DFT results

## Cd3Mg2Te5 (space group Cm), Al replacing Cd (Al_Cd) (site 2 of 3), 1 out of 9
DFT (PBEsol) results
calculated widest gap near the Fermi level: 0.941 eV
calculated gap between filled and empty levels: 0.000 eV
experimental value: Cd0.6Mg0.4Te (alloy, F-43m): band gap = 2.35 eV (film, 5 K)

## CsCNS (space group Pnma)
r2SCAN meta-GGA results
calculated widest gap near the Fermi level: 4.764 eV
calculated gap between filled and empty levels: 4.764 eV

## KCl (space group Immm), under -1% of biaxial strain in the (110) plane
HSE06@PBE results
calculated widest gap near the Fermi level: 6.596 eV
calculated gap between filled and empty levels: 6.596 eV
experimental value: unstrained KCl (rocksalt, Fm-3m): band gap = 8.4 eV

## AlInZn3O6 (space group R3m), Cl replacing O (Cl_O) (site 3 of 6), with 4.17% chlorine
r2SCAN meta-GGA results
calculated widest gap near the Fermi level: 1.764 eV
calculated gap between filled and empty levels: 0.000 eV

## beta-silicon carbide, P replacing C (P_C), 1 out of 16
r2SCAN meta-GGA results
calculated widest gap near the Fermi level: 1.153 eV
calculated gap between filled and empty levels: 0.000 eV
experimental value: undoped SiC (3C, F-43m): band gap = 2.2 eV (298 K)

## BAlSbAs (space group P1), neutral As-on-Sb antisite (next to 2 Al and 2 B), 48-atom cell
r²SCAN+D4 results
calculated widest gap near the Fermi level: 0.313 eV
calculated gap between filled and empty levels: 0.313 eV

## ZnCd3Mg2Te6 (space group P2)
PBE+D4 results
calculated widest gap near the Fermi level: 1.139 eV
calculated gap between filled and empty levels: 1.139 eV

## ZnCd2MgSe4 (space group R3m), As replacing Se (As_Se) (next to 3 Cd and 1 Mg), with 6.25% arsenic
LAK results
remark: doubtful: the moment doesn't fit the electron count, so bands are partly filled on this k-mesh
calculated widest gap near the Fermi level: 1.277 eV
calculated gap between filled and empty levels: 0.000 eV

## Ga2SeS (space group P3m1)
PBE+D3(BJ) results
calculated widest gap near the Fermi level: 0.997 eV
calculated gap between filled and empty levels: 0.997 eV

## Cd6SSe5 (space group R3), Mg replacing Cd (Mg_Cd) (site 3 of 4), 1 out of 12
DFT (PBEsol) results
calculated widest gap near the Fermi level: 0.831 eV
calculated gap between filled and empty levels: 0.831 eV

## AlInCu2O4 (space group C2/m), neutral O vacancy (V_O) (next to 2 Al, 1 Cu and 1 In), biaxially strained by -0.5% in the (001) plane (ordered-cell indices), supercell of 32 atoms
r2SCAN meta-GGA results
calculated widest gap near the Fermi level: 1.817 eV
calculated gap between filled and empty levels: 1.817 eV

## LiF2H (space group R-3m), neutral H vacancy (V_H), biaxially strained by -2% in the (0001) plane (ordered-cell indices), supercell of 32 atoms
DFT (PBE) results
calculated widest gap near the Fermi level: 6.822 eV
calculated gap between filled and empty levels: 1.181 eV

## alpha-sodium metaaluminate, at a (0001) biaxial strain of +1.2%, indices referred to the ordered structure's axes
DFT (PBE) results
calculated widest gap near the Fermi level: 4.534 eV
calculated gap between filled and empty levels: 4.534 eV

## SnGe2SiO8 (space group C2/m), Cl replacing O (Cl_O) (next to 2 Ge and 1 Si), with 6.25% chlorine
DFT-LDA results
calculated widest gap near the Fermi level: 1.464 eV
calculated gap between filled and empty levels: 0.000 eV

## ScCdInO4 (space group R3m), neutral Cd vacancy, 28-atom cell
DFT (PBEsol) results
calculated widest gap near the Fermi level: 1.470 eV
calculated gap between filled and empty levels: 0.000 eV

## SrB4S7 (space group Pmn2_1)
HSE06 hybrid DFT results
calculated widest gap near the Fermi level: 3.744 eV
calculated gap between filled and empty levels: 3.744 eV

## Cd3Hg2Se2Te3 (space group Cm), neutral Te-on-Se antisite (next to 4 Cd), 30-atom cell
HSE06 hybrid DFT results
calculated widest gap near the Fermi level: 0.208 eV
calculated gap between filled and empty levels: 0.208 eV

## HgNa4P2 (space group R-3m)
WC results
calculated widest gap near the Fermi level: 0.886 eV
calculated gap between filled and empty levels: 0.886 eV

## MoSSe, sheet
HSE06@PBE results
calculated widest gap near the Fermi level: 1.959 eV
calculated gap between filled and empty levels: 1.959 eV

## Ba2ZrTiO6 (space group Fm-3m), N substituting for O, 16.7% N
r2SCAN meta-GGA results
calculated widest gap near the Fermi level: 1.301 eV
calculated gap between filled and empty levels: 0.000 eV
experimental value: undoped Ba2ZrTiO6 (alloy, Pm-3m): band gap = 3.3 eV (diffuse reflectance)

## AlGa3As4 (space group P3m1)
DFT (PBE) results
calculated widest gap near the Fermi level: 0.404 eV
calculated gap between filled and empty levels: 0.404 eV
experimental value: Ga0.75Al0.25As (alloy, F-43m): band gap = 1.81 eV (film, 300 K, direct, reflectivity)

## Al2AsSb (space group P3m1), P replacing As (P_As), 1 out of 9
HSE06@PBE results
calculated widest gap near the Fermi level: 1.052 eV
calculated gap between filled and empty levels: 1.052 eV

## SnSi4C5 (space group R3m), Al replacing Si (Al_Si) (site 4 of 4), 1 out of 16
GFN1-xTB (tight binding) results
calculated widest gap near the Fermi level: 1.807 eV
calculated gap between filled and empty levels: 0.000 eV

## AlGa2In2P5 (space group Cm), Ti replacing In (Ti_In) (site 1 of 2), 1 out of 6
DFT (PBEsol) results
calculated widest gap near the Fermi level: 0.451 eV
calculated gap between filled and empty levels: 0.000 eV